First-principles data

H2IRbS (Pmma, No. 51)
functional: rev-vdW-DF2
formation energy: -0.7 eV per atom

K2Sr2CuO2(CO3)2 (Cmce)
functional: r²SCAN
formation energy: -2.1 eV per atom

Tl3VS4 (I-43m)
functional: r2SCAN+rVV10
formation energy: -0.7 eV per atom

BaNNi (P42/mmc, No. 131)
functional: r2SCAN+rVV10
formation energy: -0.6 eV per atom

Ba2CuO3 (Immm, No. 71)
functional: r2SCAN+rVV10
formation energy: -2.3 eV per atom

MnSi3U2 (Pmm2, No. 25)
functional: r²SCAN
formation energy: -0.4 eV per atom

B2 HfCo (Pm-3m)
functional: r²SCAN
formation energy: -0.4 eV per atom
measured: formation enthalpy = -85.6 kJ/mol, or -0.4436 eV/atom (298 K, direct synthesis calorimetry)

Be3Se5Zn2 (C2, No. 5)
functional: r2SCANh
formation energy: -0.9 eV per atom

Ba2FeMoO6 (barium iron molybdate) (P-6m2, No. 187)
functional: r²SCAN
formation energy: -2.5 eV per atom

YPt4Al (P63mc)
functional: r²SCAN
formation energy: -1.0 eV per atom

LiFeO2 (P-4m2)
functional: r2SCAN+U
formation energy: -1.9 eV per atom
measured: LiFeO2 (cubic, Fm-3m): formation enthalpy = -769 kJ/mol (298 K)

SrAg2 (Fd-3m)
functional: PBE
formation energy: -0.2 eV per atom

PS3TlZn3 (R3m, No. 160)
functional: r2SCAN+rVV10
formation energy: -0.6 eV per atom

Gd2SiS (I41/amd)
functional: r²SCAN
formation energy: -1.6 eV per atom

CdTe (Fddd)
functional: PBE
formation energy: -0.3 eV per atom
measured: CdTe (F-43m): formation enthalpy = -24 kcal/mol, or -0.52 eV/atom (300 K)

GdIr3 (Pm-3m, No. 221)
functional: r²SCAN
formation energy: -0.4 eV per atom